Simulation summary

RS-DDH run on YScAl2N4 in P4/mmm finished: calculated minimum direct energy gap = 1.685 eV
WC run on BaCN2 in R-3m, -1% biaxial strain in the (0001) plane finished: calculated minimum direct energy gap = 3.721 eV
evGW0@r²SCAN run on SrNiF6 in R-3 finished: calculated minimum direct energy gap = 6.415 eV
HSE06 run on Cs2K2Mg4SbAs3 in I4mm, +0.75% biaxial strain in the (001) plane finished: calculated minimum direct energy gap = 1.668 eV, E_strain = 0.562 meV/atom, average in-plane stress (tensile positive) = 0.383 GPa
DD-RSH-CAM run on NaYOsH6 in F-43m finished: calculated minimum direct energy gap = 5.052 eV
r²SCAN0 run on YRhTe in F-43m, (111) in-plane biaxial strain of -2.4% finished: calculated minimum direct energy gap = 1.630 eV
N12 run on In5P4Sb in I-4m2 finished: calculated minimum direct energy gap = 0.233 eV
LDA run on Ca2NI in P63/mmc, at 1.5 GPa finished: calculated minimum direct energy gap = 2.370 eV
evGW0@r²SCAN run on InAlSb2 in P3m1, (0001)-plane biaxial strain: -2.25%, cell clamped out of plane finished: calculated minimum direct energy gap = 1.423 eV
HLE17 run on In2Al2PAs3 in P-4m2, (110) in-plane biaxial strain of +1% finished: calculated minimum direct energy gap = 1.050 eV
HSE06 run on Ga2Al4P3As3 in Pmm2 finished: calculated minimum direct energy gap = 2.092 eV
GW (G0W0 from HSE06) run on Cu3AgCl4 in I-42m, (001) in-plane biaxial strain of +0.8% finished: calculated minimum direct energy gap = 2.456 eV
HSE06 run on KLi2P in Fm-3m finished: calculated minimum direct energy gap = 2.911 eV, direction-averaged hole mass mh (harmonic mean) = 0.348 m_e
HSE06 run on Cd3Zn3S2Te4 in Cm, (001) in-plane biaxial strain of +0.5% finished: calculated minimum direct energy gap = 1.051 eV, E_strain = 0.407 meV/atom, average in-plane stress (tensile positive) = 0.450 GPa
DD-RSH-CAM run on Na3SeF in Pm-3m finished: calculated minimum direct energy gap = 4.396 eV
HSE06+D3(BJ) run on paraguanajuatite (Bi2Se3), uniaxial strain ∥ [11-20]: -1.2% finished: calculated minimum direct energy gap = 0.586 eV, E_strain = 0.869 meV/atom, axial stress under uniaxial loading (tensile positive) = -0.856 GPa; vs observed: unstrained Bi2Se3 (trigonal layered, R-3m): band gap = 0.2 eV (optical measurement)
LDA run on monoclinic HfO2 in P21/c finished: calculated minimum direct energy gap = 4.011 eV; vs observed: smallest direct gap = 5.61 eV (monoclinic, powder, 300 K, diffuse reflectance)
HSE06 run on CdZn3S3Te in P3m1, uniaxial strain ∥ [1-100]: -0.75% finished: calculated minimum direct energy gap = 1.074 eV, E_strain = 0.291 meV/atom, axial stress under uniaxial loading (tensile positive) = -0.528 GPa
PBEsol run on Cs3RbAu2P2 in Pm finished: calculated minimum direct energy gap = 0.727 eV
revM06 run on ZrHgS2 in R-3m finished: calculated minimum direct energy gap = 1.966 eV
GW (G0W0 from r²SCAN) run on BiInO3 in R3c finished: calculated minimum direct energy gap = 4.431 eV
HSE06 run on Cd2HfSnO6 in R3, (0001)-plane biaxial strain: +3%, cell clamped out of plane finished: calculated minimum direct energy gap = 3.166 eV
HSE06 run on Ba2Bi2O2Te3 in C2/m finished: calculated minimum direct energy gap = 1.765 eV
HSE06 run on AuTaO3 in R-3c, with the lattice vectors of AgTaO3 finished: calculated minimum direct energy gap = 2.594 eV
HSE06 run on Rb2InBiI6 in R3, at 1 GPa finished: calculated minimum direct energy gap = 1.310 eV
HSE06 run on Pb5Se4Te in Immm finished: calculated minimum direct energy gap = 0.589 eV
optB88-vdW run on SrCaZn2Cl8 in I-4, +3.6% shear deformation between [001] and [110] finished: calculated minimum direct energy gap = 4.350 eV
PBE0 run on Pb2SnZnSe4 in Pm finished: calculated minimum direct energy gap = 2.678 eV
r²SCAN+D3(BJ) run on ZnTiF6 in R-3 finished: calculated minimum direct energy gap = 4.617 eV
optB86b-vdW run on cubic CdSe in F-43m finished: calculated minimum direct energy gap = 0.431 eV; vs observed: band gap = 1.67 eV (zincblende)
HSE06 run on GeS2 in I-42d, (110)-plane biaxial strain: +2.4%, cell clamped out of plane finished: calculated minimum direct energy gap = 3.802 eV, E_strain = 5.032 meV/atom, average in-plane stress (tensile positive) = 1.301 GPa
HISS run on Ag2InAlSe4 in I-4 finished: calculated minimum direct energy gap = 2.005 eV